Simulation summary

## hafnium oxide (Pca2₁, orthorhombic), +3% biaxial strain in the (001) plane
SCAN results
volume: 11 Å³/atom
measured: unstrained HfO2 (P21/c): volume = 11.53 Å³/atom (diffraction)

## A15 V₃Al, spins ferromagnetic
PBEsol results
remark: doubtful
volume: 13 Å³/atom

## wurtzite CdS (P63mc)
MACE-MPA-0+D3(BJ) (machine-learned potential) results
volume: 25 Å³/atom
measured: volume = 25.12 Å³/atom (diffraction)

## Na₂TaNbO₆ (Amm2, orthorhombic)
revPBE results
volume: 18 Å³/atom

## Mg₂Zn₂SeTe₃ (Fmm2, orthorhombic)
PBE results
volume: 31 Å³/atom

## δ-tungsten mononitride (P6̄m2, hexagonal), at 16 GPa
r2SCAN results
volume: 10 Å³/atom
measured: WN (P-6m2) at ambient pressure: volume = 10.23 Å³/atom (diffraction)

## D022 TaAl3 (I4/mmm), +1% uniaxial strain along [001]
LDA results
volume: 15 Å³/atom
measured: unstrained TaAl3 (I4/mmm): volume = 15.75 Å³/atom (293 K, diffraction)

## Ti₆AlSiC₄ (P6̄m2, hexagonal), -1% uniaxial strain along [1-100]
PBE results
volume: 12 Å³/atom